First-principles data

When PrAlO3 (R-3c) is measured, the volume is 10.78 Å³/atom (diffraction).
Task: estimate the DFT (r2SCAN) result for rhombohedral perovskite praseodymium aluminate.
Answer: volume 10.8 Å³/atom

Q: What does DFT (r2SCAN) give for Cs2RbYH5F (#107)?
A: The volume is 23.4 Å³/atom.

Q: What does DFT (r2SCAN) give for LaAcO2 (#166)?
A: The volume is 18.3 Å³/atom.

Task: estimate the DFT (r2SCAN) result for Cu27Pb2Sn24Sb4 (#166).
Answer: volume 19.4 Å³/atom

Experimentally, Be2SiO4 (R-3) has a volume of 8.82 Å³/atom (diffraction).
Q: What does hybrid DFT (HSE06) give for phenakite (beryllium silicate)?
A: The volume is 8.8 Å³/atom.

Q: What does DFT (r2SCAN) give for Be2TeSe (#122)?
A: The volume is 19.8 Å³/atom.

Q: What does hybrid DFT (HSE06) give for Ir2SiO6 (Cmmm)?
A: The volume is 9.7 Å³/atom.

Q: What does DFT (r2SCAN) give for MnAl2Ge (Cmcm)?
A: The volume is 14.9 Å³/atom.

Task: estimate the DFT (r2SCAN) result for ZrCu5 (F-43m).
Answer: volume 13.2 Å³/atom

Q: What does DFT (r2SCAN) give for HfOTe (#129)?
A: The volume is 20.3 Å³/atom.

Q: What does DFT (r2SCAN) give for Co3Al5O12 (#146)?
A: The volume is 8.5 Å³/atom.

Q: What does r2SCAN+rVV10 give for Mg4SnAs4 (#215)?
A: The volume is 25.3 Å³/atom.

Experimentally, Cs2TiP4O13 (P-1) has a volume of 15.60 Å³/atom (diffraction).
Task: estimate the hybrid DFT (HSE06) result for Cs2TiP4O13 (#2).
Answer: volume 16.5 Å³/atom

In the lab, SnNbS2 (P63/mmc) shows a volume of 20.78 Å³/atom (diffraction).
Q: What does r2SCAN+rVV10 give for SnNbS2 (#166)?
A: The volume is 21.0 Å³/atom.

Task: estimate the DFT (r2SCAN) result for Ba3PO2N2H (Pnma).
Answer: volume 17.1 Å³/atom

Q: What does r2SCAN+rVV10 give for CrNb2Mo2O14 (Cm)?
A: The volume is 12.9 Å³/atom.